Calculated properties

When W0.75Mo0.25S2 (alloy, P63/mmc) is measured, the band gap is 2.27 eV (1 layer, 300 K, scanning tunnelling spectroscopy). Calculations on ordered W₀.₇₅Mo₀.₂₅S₂ [P-6m2] with HSE03 yield a calculated energy band gap of 1.22 eV.

Measurements on unstrained BN (hexagonal, P63/mmc) find a band gap of 6.0 eV (direct). With GW (G0W0 from PBEsol), we obtain for BN [P6₃/mmc] (+1.2% biaxial strain in the (0001) plane) a calculated energy band gap of 5.10 eV.

Calculations on Co₂Al₁₃Sn [Amm2] with DFT (PBEsol) yield a calculated energy band gap of 0.00 eV.

Experimentally, Fe3Se4 (C2/m) has a band gap of 0 eV (metallic, no gap). With WC, we obtain for Fe3Se4 [C2/m] (spins ferromagnetic) a calculated energy band gap of 0.00 eV.

Calculations on CrTaN2 [Cm] (on the lattice of CrMoN2) with AM05 yield a calculated energy band gap of 0.00 eV.

Calculations on Li₂WO₃ [C2/c] with DFT (r2SCAN) yield a calculated energy band gap of 0.00 eV.

With DFT (LDA), we obtain for ordered TlMg₀.₅Zn₀.₅H₃ [Fm-3m] (+2.4% biaxial strain in the (110) plane, other dimensions held) a calculated energy band gap of 0.58 eV.

With DFT (PBEsol), we obtain for NbRu [P4/mmm] (-0.5% uniaxial strain along [110]) a calculated energy band gap of 0.00 eV.